r²SCAN predicts that ivsite (Na₃(HSO₄)(SO₄)) has a hole eff. mass (b direction) of 11 mₑ and a valence-band hole effective mass at an angle of 5° to c of 30 mₑ.

r2SCAN shifted to the HSE06 gap predicts that LiYGe₂O₆ in C2/c has a n∞ of 1.73, an ε_inf of 2.99, a real part of the complex refractive index at 589 nm of 1.75, a birefringence Δn at long wavelengths of 0.022, a birefringence (λ = 589 nm) of 0.022 and an Abbe value of 51.

r2SCAN+rVV10 gives CeAgSb₂ in P4/nmm a Ce-site μ_spin magnitude (incl. SOC) of 0.88 Bohr magnetons.

r2SCAN+rVV10 predicts that CaMg₂SnCl₈ in P2/m has an enthalpy of formation of -2.1 eV/atom.

r2SCAN+rVV10 predicts that La₄YAs₅ in I4/m has an arsenic 4p occupation number per atom of 4.0 and an EF-referenced center of mass of the occupied As 4p partial DOS of -1.70 eV.

r2SCAN+rVV10 gives Ba₃SnI₈ in C222 an enthalpy of formation of -1.6 eV/atom.

r²SCAN predicts that MoFeCo₆ in P4/mmm has an electronic density of states at the Fermi level N(EF) of 0.95 per eV per atom.

r2SCAN+rVV10 gives Ba₂Eu₂BiSbO in I4mm a magnetic moment per atom of 2.0 μ_B/atom.

r²SCAN gives CaLaPtAu in Amm2 a La NQCC (absolute value) of 13.0 MHz and a highest NQR transition frequency for La of 2.49 MHz.

r²SCAN gives Ba₂AgO₂F in R3̄m an energy above the convex hull of 50 meV per atom, an E_coh of 4.73 eV/atom and a density of 5.32 g/cm3.

r²SCAN predicts that SrY₃Mg₄ in P4/mmm has an enthalpy of formation of -0.1 eV/atom.

r²SCAN gives VWCrMn in F4̄3m a site-resolved magnetic moment (V) of -1.10 Bohr magnetons, a site-resolved magnetic moment (W) of -0.38 Bohr magnetons, a site-resolved magnetic moment (Cr) of 0.92 Bohr magnetons and a site-resolved magnetic moment (Mn) of 1.16 Bohr magnetons.

r2SCAN+rVV10 predicts that MgRh₂Bi₄ in R3̄m has an electronic density of states at the Fermi level N(EF) of 0.45 per eV per atom.

r²SCAN gives AgZn₃(CO₃)₄ in C2 a magnetic moment per atom of 0.0 μ_B/atom.

r²SCAN gives ZnSc6S5 in C2/m an electronic density of states at the Fermi level N(EF) of 0.35 per eV per atom.

r²SCAN predicts that Cr₂NiRh in P4/mmm has an unscreened plasma frequency of 5.21 eV, a root-mean-square Fermi velocity of 3.92 ×10⁵ m/s, a resistivity–mean free path product (ρλ) of 7.58 ×10⁻¹⁶ Ω m², a smallest principal plasma frequency of 5.06 eV, a largest principal plasma frequency of 5.50 eV and a resistivity × MFP along the best axis of 6.81 ×10⁻¹⁶ Ω m².

r²SCAN predicts that Ta₂NbCo₉ in R3̄m has a Ta-site μ_spin magnitude (incl. SOC) of 0.27 Bohr magnetons, a Nb-site μ_spin magnitude (incl. SOC) of 0.35 Bohr magnetons and a total spin mag. moment incl. SO coupling of 5.65 μB per formula unit.

r²SCAN gives Y₅MgIn₃ in P6₃/mcm a C11 of 113 GPa, a C12 of 45.4 GPa, a C13 of 24.1 GPa, a C33 of 103 GPa and a C44 of 39.1 GPa.

HSE06 gives La2MgIrO6 in P21/c a calculated band gap of 1.4 eV.

r²SCAN predicts that PrOs₄As₁₂ in Im3̄ has a mean Bader basin volume V_Bader of Pr of 19.8 Å^3, a mean Bader basin volume V_Bader of Os of 18.3 Å^3 and a mean Bader basin volume V_Bader of As of 18.5 Å^3.

r²SCAN gives Zr₂Mo₃Si₄ in Pnma a Zr 4d partial density of states at the Fermi level per eV per Zr atom of 0.63, a Mo 4d partial density of states at the Fermi level per eV per Mo atom of 0.90 and a Si 3p partial density of states at the Fermi level per eV per Si atom of 0.11.

r2SCAN+rVV10 gives LuYTe₃ in C2 a mean net atomic charge of Lu from Bader analysis of 1.80 e, a mean net atomic charge of Y from Bader analysis of 1.86 e and a mean net atomic charge of Te from Bader analysis of -1.22 e.

r2SCAN+rVV10 gives C₇H₁₀O₄S₂ in Cc a volume of 10 Å³ per atom. Experimentally, C7H10O4S2 (Cc) has a volume of 10.67 Å³/atom (298 K, diffraction).

r²SCAN gives V2MoRh in Cmcm a spectral reflectance R(λ) at 450 nm of 61 %, a spectral reflectance R(λ) at 550 nm of 65 %, a spectral reflectance R(λ) at 633 nm of 66 % and a spectral reflectance R(λ) at 650 nm of 66 %.

r2SCAN+rVV10 predicts that InSb₂S₄Cl in C2/m has a mean net atomic charge of In from Bader analysis of 1.50 e, a mean net atomic charge of Sb from Bader analysis of 1.30 e, a mean net atomic charge of S from Bader analysis of -0.86 e and a mean net atomic charge of Cl from Bader analysis of -0.68 e.

r²SCAN predicts that Ca₃CuZn in C2/m has an energy width ΔE of the hyperbolic window of 0.00 eV and an avg. Im ε_inter for λ from 800 to 2500 nm of 32.

r2SCAN+rVV10 predicts that BaBiInBr6 in P-31c has an indium 5s band centre (filled states only, valence band top at zero) of -2.39 eV, an indium 5p occupation number per atom of 0.8, a bromine 4p occupation number per atom of 5.5 and a bromine 4p band centre (filled states only, valence band top at zero) of -2.45 eV.

r²SCAN predicts that Zr₃Co₆Si₅ in Pmmn has a Zr 4d partial density of states at the Fermi level per eV per Zr atom of 0.32, a Co 3d partial density of states at the Fermi level per eV per Co atom of 0.43 and a Si 3p partial density of states at the Fermi level per eV per Si atom of 0.10.

r²SCAN predicts that BeIn2S4 in I-42m has an effective mass of electrons in the (001) plane of 0.22 mₑ and a me* along c of 0.30 mₑ.

r2SCAN+rVV10 gives Y6Se3S2 in R-3m a spectral reflectance R(λ) at 450 nm of 24 %, a spectral reflectance R(λ) at 550 nm of 53 %, a spectral reflectance R(λ) at 633 nm of 66 % and a spectral reflectance R(λ) at 650 nm of 66 %.

r²SCAN predicts that Rb3KRu2O8 in P-3m1 has a DOS effective mass md* of the conduction band of 8.8 mₑ, a NC (300 K) of 6.6e+20 cm⁻³, an energy of the next same-spin conduction band above the lowest conduction band of 0.01 eV, a valence-band hole effective mass of 23 mₑ, a m*_DOS,h of 16 mₑ and an effective density of states in the valence band at room temperature of 1.6e+21 cm⁻³.

r²SCAN predicts that CeRuSi₃ in I4mm has a Ce 5d partial density of states at the Fermi level per eV per Ce atom of 0.24, a Ce 4f partial density of states at the Fermi level per eV per Ce atom of 2.27, a Ru 4d partial density of states at the Fermi level per eV per Ru atom of 0.41 and a Si 3p partial density of states at the Fermi level per eV per Si atom of 0.19.